Computed values

At the r2SCAN level, the (1 0 0) Pb₃Sn₂Se₂Te₃ surface (C2/m, no. 12) (12.8 Å film) shows a CBM depth below vacuum of 3.93 eV.
At the PBEsol level, Ta substituting for Zr (next to 3 S and 3 Se) in a sheet of Zr2TiS3Se3 (1 in 6) shows a ΔE_sub of 1.47 eV.
At the BLYP level, Co substituting for Ru in RuAgO4 (C2/c) (1 in 4) (remark: doubtful: it includes the strain energy of another functional's geometry) shows a ΔE_sub of 2.22 eV.
At the HSE03 level, an Au atom occupying a Pt lattice site (Au_Pt) in TiTaPtAl₃ (Amm2, no. 38) (1 in 6) shows a near-Fermi-level density of states (DOS, window half-width ≈ 0.4 eV) of 0.341 states/eV per atom.
According to LDA+U, a sheet of NiV2F12 (P-1) (1 layer) has a magnetization M of 0.13 Bohr magnetons per atom.
According to PBEsol, a neutral Ga interstitial in AgGaTe2 (P-4m2) (32-atom cell, from the pure elements) has a formation energy E_f of 0.93 eV.
According to r2SCAN, a (001) film of MgRuO₄ (about 10 Å thick (on the ordered crystal's own axes), with S for the outermost O) has a spin polarisation in the vicinity of the Fermi level of -69.63 % and a largest local magnetic moment (spin contribution) of 1.883 μB.
At the r2SCAN level, the (112̄0) SrAgCu₂ surface (R3m, no. 160) (4.3 Å film) shows a γ_surf of 0.88 J/m^2.
As measured, undoped SrTaNO2 (tetragonal perovskite, I4/mcm) has a band gap of 2.1 eV (powder, diffuse reflectance). According to r2SCAN0, C substituting for N in SrTaNO2 (I4cm) (1 in 8) (remark: doubtful) has a calculated largest energy gap near the Fermi level of 2.175 eV.
According to r2SCAN, a neutral Y vacancy in Y4Si3 (I-43d) (28-atom cell) has a mean outward relaxation of the nearest neighbours around the defect of -0.047 Å and a maximum atomic displacement in the host lattice of 0.409 Å.
At the PBEsol level, a neutral Ga vacancy (site 5 of 5) in InGa5As3Sb3 (Pmm2) (24-atom cell, from the pure elements) shows a formation energy E_f of 3.03 eV.
In the lab, KIn2F7 (P21/m) shows a volume of 14.44 Å³/atom (diffraction). According to PET-MAD-S 1.6 (machine-learned potential), KIn₂F₇ (Cmmm, no. 65) has a volume of 15.0 A^3/atom.
At the r2SCAN level, a Ga atom occupying a Sn lattice site (Ga_Sn) in Au₄In₂SnSb (I4/mmm, no. 139) (1 in 4) (remark: doubtful) shows a ΔE_sub of -0.06 eV.
According to BLYP, In₅As₄Sb (I4̄, no. 82) has a calculated band gap of 0.00 eV.
According to HSE06+D3, a sheet of InSiTe₃ (C2/m, no. 12) (1 layer) has a CBM depth below vacuum of 4.19 eV.
According to PET-OMat-S (machine-learned potential), Ca₄Au₃Bi (R3̄m, no. 166) has a shear modulus (VRH average) of 20.20 GPa, a Young's modulus (Voigt–Reuss–Hill average) of 52.27 GPa, a C11 of 74.75 GPa, a C12 of 31.34 GPa, a C13 of 30.13 GPa and a C33 of 53.16 GPa.